Formula, Space group, System, experiment, Method, Remark, Result
NaCl-type SrS, -, "(001) face, 17.9 Å thick", -, r²SCAN, -, ionization energy 4.8 eV
HfNb2Fe9, R-3m, -, -, GGA-PBEsol, -, density of states within about 0.4 eV of the Fermi level 1.225 states/eV per atom; spin polarisation near the Fermi level -10.90 %; largest spin moment on one atom 1.545 μB
TiTaIn2, "P4/mmm, no. 123", -, -, DFT-LDA, -, density of states within about 0.2 eV of the Fermi level 0.613 states/eV per atom; mean Fermi velocity 3.765 10⁵ m/s
Pt4NiCu5, -, "slab model of the (100) surface, around 13 Å in thickness, indices relative to the ordered structure's axes", -, r²SCAN, -, calculated band gap 0.0 eV
CoPdZn6, P4/mmm, "Au substituting for Pd, 1 in 4", -, r²SCAN, -, substitution energy 0.9 eV
SrCaNI, P63mc, "neutral I vacancy, 32-atom cell, from the pure elements", -, r²SCAN, -, defect formation energy 3.6 eV
Zn5S2SeTe2, "R3m, no. 160", -, -, PET-OMAD-S+D3(BJ) (machine-learned potential), -, shear modulus (Hill average) 26.54 GPa; Young's modulus (Hill average) 69.99 GPa; elastic constant C11 99.97 GPa; elastic constant C12 49.10 GPa; elastic constant C13 39.87 GPa; elastic constant C33 122.2 GPa
URhSn, "P-62m, no. 189", -, "ordered moment = 2.1 μB (for U, by neutron scattering)", PBEsol+SOC, -, "density of states within about 0.4 eV of the Fermi level 1.778 states/eV per atom; largest spin moment on one atom 1.729 μB; largest orbital moment on one atom, in size 2.361 μB"
Sr2Ca2Zn3, "R-3m, no. 166", "(10-11) face, 8.9 Å thick", -, HSE12, -, density of states within about 0.2 eV of the Fermi level 0.385 states/eV per atom
K6AsBi, "P-6m2, no. 187", "(11-20) face, 11.9 Å thick", -, WC, doubtful: it includes the strain energy of another functional's geometry, surface energy 0.3 J/m2
RuPd7, "Fm-3m, no. 225", "substitutional Ni impurity at the Ru site, site fraction 1/4", -, r²SCAN, doubtful, substitution energy -0.6 eV
Hf2Ni2GaBi, "I-42d, no. 122", "(010) face, 8.5 Å thick", -, r²SCAN+rVV10, -, ionization energy 4.1 eV